crystal; space group; system; functional; remark; result; measured
Sn; Pm-3m; -; GGA-PBE; -; "crystal density 6.689 g cm⁻³; average nearest-neighbour interatomic distance 3.089 Å; unit-cell edge length a 3.089 Å; mean bond length between the Sn site and its 3 nearest neighbours 3.089 Å"; Sn (β (white, body-centred tetragonal), I41/amd): density 7.29 g/cm³
C15 ZrMn₂; Fd3̄m, no. 227; -; GGA-PBEsol; -; "crystal density 8.041 g cm⁻³; average nearest-neighbour interatomic distance 2.590 Å; unit-cell edge length a 6.926 Å; mean bond length between the Mn site and its 6 nearest neighbours 2.449 Å"; -
Na3VO4; I-42m; -; r²SCAN; -; "crystal density 2.593 g cm⁻³; average nearest-neighbour interatomic distance 1.933 Å; unit-cell edge length a 4.987 Å; lattice parameter c 9.470 Å; mean bond length between the Na site and its 4 nearest neighbours 2.292 Å"; Na3VO4 (cubic): density 2.722 g/cm³
Pb₂CdWO₆; Imm2, no. 44; -; r²SCAN; -; "crystal density 8.964 g cm⁻³; average nearest-neighbour interatomic distance 2.034 Å; unit-cell edge length a 6.184 Å; lattice parameter c 5.950 Å; mean bond length between the Pb site and its 5 nearest neighbours 2.596 Å"; -
ReCu₂Cl₆; R3̄, no. 148; -; r²SCAN+rVV10; not the ground state; "crystal density 4.581 g cm⁻³; average nearest-neighbour interatomic distance 2.240 Å; unit-cell edge length a 6.195 Å; lattice parameter c 17.21 Å; mean bond length between the Cu site and its 3 nearest neighbours 2.224 Å"; -
Ga4Sb3P; P-43m; +0.5% biaxial strain in the (001) plane; GGA-PBEsol; -; "crystal density 5.339 g cm⁻³; average nearest-neighbour interatomic distance 2.503 Å; shortest P–neighbor distance in the first coordination shell 2.429 Å; longest center-to-vertex distance in the P coordination polyhedron 2.429 Å; out-of-plane strain ε⊥ for the (001) orientation -0.601 %"; -
Sn3TiS5Se3; P3m1; -; rVV10; -; "crystal density 4.636 g cm⁻³; average nearest-neighbour interatomic distance 2.621 Å; unit-cell edge length a 3.739 Å; lattice parameter c 23.71 Å; mean bond length between the Sn site and its 6 nearest neighbours 2.659 Å"; -
SnO; P63mc; -; rVV10; -; "crystal density 5.413 g cm⁻³; average nearest-neighbour interatomic distance 2.241 Å; unit-cell edge length a 4.140 Å; lattice parameter c 5.569 Å; shortest distance between tin and a neighbouring atom 2.241 Å"; SnO (P4/nmm): density 6.45 g/cm³ (given as specific gravity)
HfTi₂C₃; I4/mmm, no. 139; -; GGA-PBE; -; "crystal density 7.760 g cm⁻³; average nearest-neighbour interatomic distance 2.155 Å; unit-cell edge length a 3.158 Å; lattice parameter c 13.31 Å; mean bond length between the Ti site and its 6 nearest neighbours 2.219 Å"; -
cubic BaZrO₃; Pm3̄m, no. 221; -1% biaxial strain in the (110) plane; GGA-PBEsol; -; "crystal density 6.323 g cm⁻³; average nearest-neighbour interatomic distance 2.253 Å; shortest Zr–neighbor distance in the first coordination shell 2.074 Å; longest center-to-vertex distance in the Zr coordination polyhedron 2.092 Å; out-of-plane strain ε⊥ for the (110) orientation 0.694 %"; unstrained BaZrO3 (Pm-3m): density 6.26 g/cm³ (pycnometry)
NaLiP₂Se₄; Cm, no. 8; -; GGA-PBEsol; -; "crystal density 3.936 g cm⁻³; average nearest-neighbour interatomic distance 2.366 Å; unit-cell edge length a 5.452 Å; unit-cell edge length b 5.363 Å; lattice parameter c 11.81 Å; β (conventional cell) 94.61 degrees"; -
FeCoCuPb; F4̄3m, no. 216; -; GGA-PBE; -; "crystal density 10.84 g cm⁻³; average nearest-neighbour interatomic distance 2.677 Å; unit-cell edge length a 6.181 Å; mean bond length between the Fe site and its 8 nearest neighbours 2.677 Å"; -
Ru₄AlGaO₈; F4̄3m, no. 216; -; GGA-PBEsol; -; "crystal density 7.067 g cm⁻³; average nearest-neighbour interatomic distance 1.903 Å; unit-cell edge length a 8.393 Å; mean bond length between the Ru site and its 6 nearest neighbours 2.088 Å"; -
Pt₃Bi₂Se₂; I2₁3, no. 199; -2% uniaxial strain along [110]; GGA-PBE; -; "crystal density 11.84 g cm⁻³; average nearest-neighbour interatomic distance 2.567 Å; shortest Pt–neighbor distance in the first coordination shell 2.458 Å; longest center-to-vertex distance in the Pt coordination polyhedron 2.469 Å; average transverse strain 0.866 %"; -
BiSbSe₃; R3m, no. 160; -; PBE+D3(BJ); -; "crystal density 6.953 g cm⁻³; average nearest-neighbour interatomic distance 2.862 Å; unit-cell edge length a 4.081 Å; lattice parameter c 28.20 Å; mean first-shell distance at the Se site 2.926 Å"; -
InNi₃; Pmmm, no. 47; -; GGA-PBEsol; -; "crystal density 9.624 g cm⁻³; average nearest-neighbour interatomic distance 2.479 Å; unit-cell edge length a 2.789 Å; unit-cell edge length b 3.325 Å; lattice parameter c 5.412 Å; mean bond length between the In site and its 12 nearest neighbours 2.677 Å"; -
In₂B₂PAs₃; Pmm2, no. 25; -; GGA-PBEsol; -; "crystal density 5.424 g cm⁻³; average nearest-neighbour interatomic distance 2.226 Å; unit-cell edge length a 3.662 Å; unit-cell edge length b 7.432 Å; lattice parameter c 5.702 Å; mean bond length between the B site and its 4 nearest neighbours 2.144 Å"; -
InB₃N₂P₂; Imm2, no. 44; -; PBE+D3(BJ); -; "crystal density 3.446 g cm⁻³; average nearest-neighbour interatomic distance 1.715 Å; unit-cell edge length a 3.062 Å; unit-cell edge length b 13.50 Å; lattice parameter c 5.529 Å; mean bond length between the In site and its 3 nearest neighbours 2.059 Å"; -
TaAl₅; R3̄c, no. 167; -; GGA-PBEsol; -; "crystal density 5.448 g cm⁻³; average nearest-neighbour interatomic distance 2.741 Å; unit-cell edge length a 5.017 Å; lattice parameter c 26.50 Å; mean bond length between the Ta site and its 12 nearest neighbours 2.826 Å"; -
ZrSiO₄; P6₃mc, no. 186; -; GGA-PBEsol; -; "crystal density 2.167 g cm⁻³; average nearest-neighbour interatomic distance 1.682 Å; unit-cell edge length a 5.840 Å; lattice parameter c 9.511 Å; mean bond length between the Zr site and its 4 nearest neighbours 1.944 Å"; ZrSiO4 (zircon, I41/amd): density 4.68 g/cm³ (theoretical density)
α-Sr2CrO4; I4/mmm; -; GGA-PBEsol; -; "crystal density 5.462 g cm⁻³; average nearest-neighbour interatomic distance 2.076 Å; unit-cell edge length a 3.756 Å; lattice parameter c 12.55 Å; mean bond length between the Cr site and its 6 nearest neighbours 1.909 Å"; a = 3.819, c = 12.505 Å (powder XRD)
CuAl; R-3m; -; r²SCAN; -; "crystal density 5.644 g cm⁻³; average nearest-neighbour interatomic distance 2.585 Å; unit-cell edge length a 2.744 Å; lattice parameter c 12.26 Å; mean bond length between the Cu site and its 6 nearest neighbours 2.585 Å"; CuAl (body-centered orthorhombic): density 5.13 g/cm³
Sr₂ZrTiO₆; Pmm2, no. 25; -; GGA-PBE; -; "crystal density 5.003 g cm⁻³; average nearest-neighbour interatomic distance 2.087 Å; unit-cell edge length a 4.053 Å; unit-cell edge length b 8.021 Å; lattice parameter c 4.189 Å; mean bond length between the Zr site and its 6 nearest neighbours 2.081 Å"; -
Mo₃WS₈; Pmm2, no. 25; -; PBE+D3(BJ); -; "crystal density 5.823 g cm⁻³; average nearest-neighbour interatomic distance 2.400 Å; unit-cell edge length a 3.150 Å; unit-cell edge length b 12.08 Å; lattice parameter c 5.456 Å; mean bond length between the W site and its 6 nearest neighbours 2.403 Å"; -